Simulation summary

| crystal | symmetry | system | method | remark | result | measured |
|---|---|---|---|---|---|---|
| NdLuO3 with the perovskite structure | - | orthorhombic Pnma, fully relaxed, pseudocubic setting with a ≤ b ≤ c | r²SCAN+rVV10 | - | lattice constant a 4.111 Å; lattice constant b 4.111 Å; lattice constant c 4.119 Å; volume per formula unit 69.56 Å³ | - |
| perovskite cell of 4 SrTiO3 units with 1 of its titanium atoms replaced by zirconium | - | (110) film coherently strained to SrRuO3, space group P1, pseudocubic axes with a ≤ b | GGA-PBEsol | not checked against measurements; for one orientation of the dopants | lattice constant a 3.939 Å; lattice constant b 3.941 Å; lattice constant c 3.900 Å; volume per formula unit 60.53 Å³; mean bond angle at the anions that join octahedra 164.4 degrees; largest deviation of a cell angle from 90° 1.2 degrees | - |
| GaN, layered hexagonal, buckling suppressed by constraint, Lu dopant on 4.17% of cation sites | - | zero external stress, random alloy modelled by one Ga46Lu2N48 SQS | r²SCAN+rVV10 | not checked against measurements | lattice constant a 3.328 Å; lattice constant c 4.695 Å | - |
| calcium and silicon co-doped GaN, hexagonal BN-like polymorph with planarity enforced, 25% and 25% of cation sites respectively | - | zero external stress, random alloy modelled by one Ga24Ca12Si12N48 SQS | GGA-PBEsol | not checked against measurements | lattice constant a 3.429 Å; lattice constant c 4.660 Å | - |
| AlN, layered hexagonal, buckling suppressed by constraint, Cr dopant on 16.7% of cation sites | - | zero external stress, random alloy modelled by one Al40Cr8N48 SQS | r²SCAN | not checked against measurements; an electronic state is unsure | lattice constant a 3.328 Å; lattice constant c 4.128 Å | - |
| B3-type AlN with cation-site occupancies of 4.17% Mg and 4.17% Si | - | zero external stress, random alloy modelled by one Al44Mg2Si2N48 SQS | GGA-PBEsol | not checked against measurements | lattice constant a 4.380 Å | - |
| polar o-ZrO2 co-doped on the cation sublattice with Y (6.25%) and Nb (6.25%) | - | (001) thin film under +2% biaxial strain, one quasirandom Zr28Y2Nb2O64 supercell | LDA | not checked against measurements | lattice constant a 5.321 Å; lattice constant b 5.124 Å; lattice constant c 4.973 Å | - |
| polar orthorhombic (Pca21) Hf0.5Zr0.5O2 with Sr on 3.12% of the cation sites and compensating vacancies on 1.56% of the O sites | - | (111) film at +2% biaxial strain, one quasi-random Zr16Hf15SrO63 cell | GGA-PBEsol | not checked against measurements | lattice constant a 5.295 Å; lattice constant b 5.083 Å; lattice constant c 5.111 Å | - |
| cubic (B1) Al0.67Sc0.33N with 18.8% Ca on the cation sublattice and 6.25% compensating vacancies on the N sublattice | - | zero external stress, random alloy modelled by one Al23Sc16Ca9N45 SQS | GGA-PBEsol | not checked against measurements | lattice constant a 4.436 Å | - |
| B3-type Al0.75Sc0.25N:Hf with cation-site occupancies of 12.5% Hf and 4.17% compensating vacancies | - | zero external stress, random alloy modelled by one Al28Sc12Hf6N48 SQS | GGA-PBEsol | not checked against measurements | lattice constant a 4.579 Å | - |
| B3-type GaN with cation-site occupancies of 12.5% Mg and 12.5% Si | - | zero external stress, random alloy modelled by one Ga36Mg6Si6N48 SQS | GGA-PBEsol | not checked against measurements | lattice constant a 4.478 Å | - |
| wurtzite AlN with 50% Sc on the cation sublattice, the Sc atoms occupying only every other basal plane | - | Al24Sc24N48 supercell, cell shape and volume relaxed to zero stress | LDA | - | lattice constant a 3.306 Å; lattice constant c 5.033 Å | - |
| wurtzite Al0.75Sc0.25N co-doped with Ca (8.33% of cation sites) and Hf (8.33% of cation sites) | - | zero external stress, random alloy modelled by one Al28Sc12Hf4Ca4N48 SQS | r²SCAN+rVV10 | not checked against measurements | lattice constant a 3.332 Å; lattice constant c 5.020 Å | - |
| layered hexagonal AlN, held flat, with Zr substituted on 12.5% of cation sites and 4.17% of cation sites left vacant for charge compensation | - | zero external stress, random alloy modelled by one Al40Zr6N48 SQS | LDA | not checked against measurements | lattice constant a 3.336 Å; lattice constant c 4.205 Å | - |
| rock salt Al0.75Sc0.25N with Ga on 50% of the cation sites | - | stress-free, one quasi-random Ga24Sc12Al12N48 cell | LDA | - | lattice constant a 4.216 Å | - |
| polar o-ZrO2 co-doped on the cation sublattice with Si (6.25%) and Ce (6.25%) | - | zero external stress, random alloy modelled by one Zr28Si2Ce2O64 SQS | GGA-PBEsol | not checked against measurements | lattice constant a 5.271 Å; lattice constant b 5.055 Å; lattice constant c 5.071 Å | - |
| rock salt Al0.67Sc0.33N with compensating vacancies on 2.08% of the cation sites and compensating vacancies on 2.08% of the N sites | - | zero external stress, random alloy modelled by one Al31Sc16N47 SQS | r²SCAN+rVV10 | - | lattice constant a 4.224 Å | - |
| π-phase Mg3FeAl9Si5 | - | - | r²SCAN | - | lattice constant a 6.587 Å; lattice constant c 7.841 Å | a = 6.64, c = 7.92 Å (diffraction) |
| wurtzite AlN with Sc on 37.5% of the cation sites | - | stress-free, one quasi-random Al30Sc18N48 cell | GGA-PBEsol | - | lattice constant a 3.289 Å; lattice constant c 4.971 Å | - |
| HfBe2 | P6/mmm, No. 191 | - | r²SCAN | the lattice has imaginary phonons at 295 K in one or more functionals | lattice constant a 3.7779 Å; lattice constant c 3.1696 Å | a = 3.788, c = 3.168 Å (AlB2 type) |
| wurtzite GaN alloyed with In at 8.33% of the cation sites | - | (0001) thin film under -1% biaxial strain, one quasirandom Ga44In4N48 supercell | LDA | not checked against measurements | lattice constant a 3.150 Å; lattice constant c 5.210 Å | - |
| polar orthorhombic (Pca21) HfO2 with N on 1.56% of the anion sites and F on 1.56% of the anion sites | - | Hf32O62NF supercell, cell shape and volume relaxed to zero stress | HSE06 | not checked against measurements | lattice constant a 5.246 Å; lattice constant b 5.038 Å; lattice constant c 5.069 Å | - |
| rutile TiO2/ZrO2 (001) superlattice | - | 1 and 3 cation planes in turn, stress-free, space group Cmmm, the ideal rutile cell's axes a ≤ b | r²SCAN+rVV10 | not checked against measurements | lattice constant a 4.785 Å; lattice constant b 4.785 Å; lattice constant c 3.185 Å; volume per formula unit 36.47 Å³; largest deviation of a cell angle from 90° 0.2 degrees | - |
| Al0.83Sc0.17N, layered hexagonal, buckling suppressed by constraint, Ga dopant on 50% of cation sites | - | zero external stress, random alloy modelled by one Ga24Al16Sc8N48 SQS | r²SCAN+rVV10 | - | lattice constant a 3.372 Å; lattice constant c 4.443 Å | - |
| LiRhGa2 | Fm-3m, No. 225 | - | RPBE | - | lattice constant a 6.1358 Å | a = 6 Å (single crystal, 295 K, single-crystal X-ray diffraction) |
| GaN, layered hexagonal, buckling suppressed by constraint, Sc dopant on 33.3% of cation sites | - | -1% biaxial strain relative to the wurtzite phase's (0001) plane, one Ga32Sc16N48 SQS cell | r²SCAN+rVV10 | not checked against measurements | lattice constant a 3.266 Å; lattice constant c 4.921 Å | - |
| Zr-doped rutile TiO2 (1 Zr replacing Ti in 8 formula units) | - | (110) film at +2% biaxial strain, space group Cm, the ideal rutile cell's axes a ≤ b | GGA-PBEsol | not checked against measurements; for one orientation of the dopants | lattice constant a 4.657 Å; lattice constant b 4.657 Å; lattice constant c 3.040 Å; volume per formula unit 32.94 Å³; largest deviation of a cell angle from 90° 2.5 degrees | - |
| Sn-doped rocksalt Zn0.67Mg0.33O with Sn on 2.08% of cation sites and charge-compensating cation vacancies on 2.08% | - | zero external stress, random alloy modelled by one Zn30Mg16SnO48 SQS | r²SCAN | not checked against measurements | lattice constant a 4.254 Å | - |
| ZrO2 (polar orthorhombic, Pca2_1) co-doped with La on 6.25% and Gd on 6.25% of cation sites, with charge-compensating vacancies on 3.12% of the O sublattice | - | zero external stress, random alloy modelled by one Zr28La2Gd2O62 SQS | HSE06 | not checked against measurements; the polar phase is strongly distorted | lattice constant a 5.270 Å; lattice constant b 5.130 Å; lattice constant c 5.168 Å | - |
| TiO2:In,H (rutile, 2 In_Ti + 2 H_i in 8 f.u.) | - | lowest arrangement found, stress-free, space group Ima2, the ideal rutile cell's axes a ≤ b | LDA | not checked against measurements | lattice constant a 4.672 Å; lattice constant b 4.672 Å; lattice constant c 3.025 Å; volume per formula unit 32.98 Å³; largest deviation of a cell angle from 90° 2.8 degrees | - |
| TiO2:Sc,H (rutile, 2 Sc_Ti + 2 H_i in 8 f.u.) | - | lowest-energy configuration in the search, zero-stress geometry, symmetry P1, a ≤ b along the parent rutile axes | GGA-PBEsol | not checked against measurements | lattice constant a 4.566 Å; lattice constant b 4.770 Å; lattice constant c 3.013 Å; volume per formula unit 32.81 Å³; largest deviation of a cell angle from 90° 0.4 degrees | - |
| layered hexagonal AlN, held flat | - | epitaxially strained to the (0001) plane of the wurtzite phase at +2% biaxial strain | LDA | not checked against measurements | lattice constant a 3.150 Å; lattice constant c 4.254 Å | - |